Calculated properties

[r2SCAN meta-GGA] Cr₃C₂ (No. 127), ε_biax = +0.5% in the (110) plane: volume per atom = 8 Å^3/atom [measured: unstrained Cr3C2 (Pnma): volume 9.02 Å³/atom (diffraction)]
[HSE06 hybrid DFT] Ni2CuSn (Ama2), at 4 GPa: volume per atom = 13 Å^3/atom [measured: Ni2CuSn (Fm-3m) at ambient pressure: volume 13.05 Å³/atom (diffraction)]